Simulation summary

formula; symmetry; system; functional; remark; highest zone-center phonon frequency [cm-1]; experimental value
LuNiCuZn; R3m; -; DFT (PBEsol); without LO-TO splitting; 249; -
HfFeIrIn; F4̄3m; biaxial ε∥ = -1.2%, (110) plane; DFT (PBEsol); without LO-TO splitting; 227; -
Cd₃ZnSe₃Te; Pm; biaxial ε∥ = -0.8%, (010) plane; hybrid DFT (HSE06); without LO-TO splitting; 209; -
CsLiH₂; R3m; -; DFT (r2SCAN); without LO-TO splitting; 853; -
Cu2SiS2Te; Imm2; at 12 GPa; DFT (PBEsol); without LO-TO splitting; 583; -
RaSnF₆; R3̄; -; PET-MAD-S 1.6 (machine-learned potential); without LO-TO splitting; 506; -
V₄CoAg; P4/mmm; in the unit cell of Ti₄CoAg; SevenNet-l3i5 (machine-learned potential); without LO-TO splitting; 222; -
Bi2LuO4F; C2/m; -; DFT (PBEsol); without LO-TO splitting; 526; -
MgHg₄STe₄; I4̄m2; biaxial ε∥ = +1.5%, (001) plane; MACE-MPA-0 (machine-learned potential); without LO-TO splitting; 232; -
platinum pernitride; Pa3̄; biaxial ε∥ = +1.6%, (001) plane; DFT (r2SCAN); without LO-TO splitting; 879; unstrained PtN2 (Pa-3): highest zone-centre phonon 892 cm⁻¹ (Raman)
RaSrSTe; R3m; -; PET-MAD-S 1.6 (machine-learned potential); without LO-TO splitting; 190; -
InGa5Sb6; P31m; -; PET-OMAD-S (machine-learned potential); without LO-TO splitting; 215; -
GeSbTe₃; R3m; uniaxially strained by -2.4% along [11̄00], zero transverse strain; r²SCAN+rVV10; without LO-TO splitting; 197; -
NbF4; I4/mmm; -2% uniaxial strain along [100]; rVV10; without LO-TO splitting; 586; -
V₂Sn; I4/mmm; biaxial ε∥ = -2%, (100) plane; GAM; without LO-TO splitting; 307; -
Ag₃PdNi; P2/m; -; EAM (force field); without LO-TO splitting; 217; -
Pb3Hg2SeTe4; R-3m; -; DFT (r2SCAN); without LO-TO splitting; 127; -
Mg₂CdZnTe₄; P4̄m2; +3% (110) biaxial strain, out-of-plane dimension fixed; LDA+U; without LO-TO splitting; 276; -
PtMn; Pm3̄m; -; DFT (LDA); "not the ground state; without LO-TO splitting"; 209; -
CsCdInBr2Cl4; C2; -; DFT (r2SCAN); without LO-TO splitting; 259; -
Ba3As2P; P-62m; -; DFT (r2SCAN); without LO-TO splitting; 410; -
WRuCoNi; Pmmm; -; DFT (r2SCAN); without LO-TO splitting; 268; -
Cd4SSeTe2; P-42m; +4.5% shear strain between [001] and [100]; hybrid DFT (HSE06); without LO-TO splitting; 238; -
vanadium tetraphosphide; C2/c; biaxial ε∥ = -2.4%, (100) plane; HISS; without LO-TO splitting; 549; -